Calculated properties

| crystal | symmetry | system | lab value | theory | remark | result |
|---|---|---|---|---|---|---|
| SnSi2 | Fm-3m | - | - | PET-OMat-S (machine-learned potential) | - | cell volume per atom 23.9 Å³ per atom |
| SiGe | I4̄m2, #119 | - | - | GGA-PBEsol | - | cell volume per atom 16.6 Å³ per atom |
| MnCoPd₃Ni₃ | P4mm, #99 | +2% [001] uniaxial strain | - | PET-OMat-S (machine-learned potential) | - | strain-induced change in total energy 1.829 meV/atom; applied uniaxial stress (σ > 0 for tension) 2.344 GPa |
| Si₃C | P3m1, #156 | - | - | MEAM (force field) | doubtful: it relaxed to a cell whose proportions differ from the given one's by over 8% | cell volume per atom 15.1 Å³ per atom |
| K₅Cl₄Br | R3̄m, #166 | - | - | PET-OMat-S (machine-learned potential) | - | enthalpy of formation -2.05 eV/atom |
| ferroelectric lithium metaniobate | R3c, #161 | -0.5% [112̄0] uniaxial strain | unstrained LiNbO3 (R3c): smallest direct gap 4.12 eV (optical absorption) | GGA-PBE | - | calculated min. direct gap 3.559 eV |
| BaCaSi4 | P2/m | - | - | WC | - | DOS within ~0.2 eV of EF 0.218 states/eV per atom |
| RbNa₅S₆ | Amm2, #38 | - | - | LDA | - | hole conductivity effective mass (directional harmonic mean) 1.241 m_0 |
| LiSbSe₂ | P3m1, #156 | - | - | HSE06+D3(BJ) | - | calculated bandgap energy 0.65 eV |
| alpha-caesium lead bromide | - | +3% biaxial strain parallel to (111) | - | PET-OMat-S (machine-learned potential) | - | strain-induced change in total energy 4.469 meV/atom; mean in-plane stress σ∥ (positive = tensile) 0.565 GPa |
| thallium manganese trifluoride | Pm3̄m, #221 | - | - | GGA-PBE | - | calculated bandgap energy 1.94 eV |
| glaserite-type K3NaSe2O8 | P-3m1 | -1.5% uniaxial strain along [1-100] | - | MACE-MPA-0 (machine-learned potential) | - | strain-induced change in total energy 0.522 meV/atom; applied uniaxial stress (σ > 0 for tension) -0.660 GPa |
| In8Te4Se3S | P3m1 | - | - | r2SCAN+D3(BJ) | - | enthalpy of formation -0.54 eV/atom |
| RuIr₃O₈ | R3̄, #148 | -1.6% biaxial strain parallel to (0001) | - | GGA-PBE | - | strain-induced change in total energy 9.495 meV/atom; mean in-plane stress σ∥ (positive = tensile) -9.625 GPa |
| Sc2GeSiO7 | Cm | -1.6% biaxial strain in the (001) plane | - | PET-OMat-S (machine-learned potential) | - | strain-induced change in total energy 3.636 meV/atom; mean in-plane stress σ∥ (positive = tensile) -2.936 GPa |
| K₂LaLuS₄ | C2/m, #12 | - | - | HSE06@PBE | - | calculated bandgap energy 3.42 eV |
| TiSiC₂ | P3m1, #156 | +1.6% biaxial strain parallel to (0001) | - | GGA-PBEsol | - | cell volume per atom 11.8 Å³ per atom |
| Ta4Co6RhCu | Cm | -2.4% biaxial strain in the (100) plane, other dimensions held | - | GGA-PBEsol | - | average nearest-neighbor distance 2.423 Å; min. Co–1NN distance 2.282 Å; distance from cobalt to the furthest atom in its first coordination sphere 2.917 Å |
| HgZnS₂ | P3m1, #156 | - | - | Stillinger-Weber (force field) | - | elastic constant C44 22.93 GPa; isotropic Poisson ratio (VRH) 0.354; longitudinal wave velocity of the polycrystalline aggregate 4.498 km s⁻¹; transverse sound velocity vt of the polycrystalline aggregate 2.139 km s⁻¹; θD^el 254.5 K |
| ZrTi₃NbN₅ | I4mm, #107 | +3% biaxial strain parallel to (001) | - | r²SCAN | - | DOS within ~0.2 eV of EF 0.459 states/eV per atom; strain-induced change in total energy 33.94 meV/atom; mean in-plane stress σ∥ (positive = tensile) 16.36 GPa |
| ScAlB2N4 | Pm | -3% uniaxial strain along [001], other dimensions held | - | GGA-PBEsol | - | strain-induced change in total energy 10.61 meV/atom; applied uniaxial stress (σ > 0 for tension) -12.85 GPa |
| Al2NP | R3m | +1% uniaxial strain along [1-100] | - | PET-MAD-S 1.6 (machine-learned potential) | - | strain-induced change in total energy 0.785 meV/atom; applied uniaxial stress (σ > 0 for tension) 1.670 GPa |
| CoNi4Si10 | R-3m | at 3 GPa | - | GGA-PBE | - | DOS within ~0.4 eV of EF 0.236 states/eV per atom |
| LaCrGe₃ | P6₃/mmc, #194 | (0001) biaxial strain, ε∥ = -3%, ε⊥ = 0 | unstrained LaCrGe3 (hexagonal BaNiO3-type, P63/mmc): ordered moment 1.22 μB (for Cr, neutron diffraction) | LDA | - | DOS within ~0.2 eV of EF 0.389 states/eV per atom; spin polarisation in the vicinity of the Fermi level -54.34 %; maximum site-projected spin moment 1.161 μB |